crystal	symmetry	case	theory	result	observed
NiAl$_{5}$	C2/m	-3% [100] uniaxial strain	PBE	density of states within about 0.2 eV of the Fermi energy 0.353 states/eV per atom; E$_{strained}$ − E$_{unstrained}$ 3.723 meV/atom; σ (uniaxial, tension positive) -2.934 GPa	-
fcc Al	-	-	PBE	density of states within about 0.2 eV of the Fermi energy 0.390 states/eV per atom; mean magnitude of the group velocity on the Fermi surface 15.01 10⁵ m/s; polycrystalline shear modulus in the Voigt-Reuss-Hill approximation 36.56 GPa; VRH Young's modulus 96.03 GPa; stiffness matrix element C11 128.6 GPa; stiffness matrix element C12 64.27 GPa	shear modulus 26 GPa (typical value), Young's modulus 70 GPa (bulk), C11 108.2 GPa (fcc, single crystal, 298 K), C12 61 GPa (face-centred cubic, literature experiment)
LaPd2As2	I4/mmm	-	PBEsol	density of states within about 0.2 eV of the Fermi energy 0.320 states/eV per atom	-
Pb2ZrFeO6	Fm-3m	-	PBEsol	density of states within about 0.2 eV of the Fermi energy 0.368 states/eV per atom; spin polarisation in the vicinity of the Fermi level -99.98 %; maximum local spin moment 1.637 μB	-